First-principles data

compound; space group; system; method; V/N [Å3/atom]; observed
MgHf2In3; P2/m; -; HSE06; 21.4; -
Al6P2AsSb3; P3m1; -; PET-OMAD-S (machine-learned potential); 24.9; -
BaZn2AgGa; I4mm; -; OFR2; 21.9; -
LaAg2In; Fm-3m; -; LDA+U; 21.7; volume 22.90 Å³/atom (diffraction)
Be3ZnSe4; P-43m; at p = 10 GPa; optB88-vdW; 16.9; -
Ir2In2B; Immm; at p = 3 GPa; r2SCAN+SOC; 15.7; -
Sr5CaAg4Li2; C2/m; -; PET-OMat-S (machine-learned potential); 31.4; -
OF2; I41/amd; at 2 GPa; PET-OMat-S+D3(BJ) (machine-learned potential); 14.0; -
ScTi3Ag4; I4mm; -; r2SCAN+SOC; 17.6; -
BeTe; P42/mnm; +2% uniaxial strain along [110]; r²SCAN; 23.9; -
Hg6S3SeTe2; P3m1; -; r2SCAN+rVV10; 29.0; -
BeCdSeTe; Pmm2; +1.5% isotropic strain within the (100) plane; optPBE-vdW; 26.7; -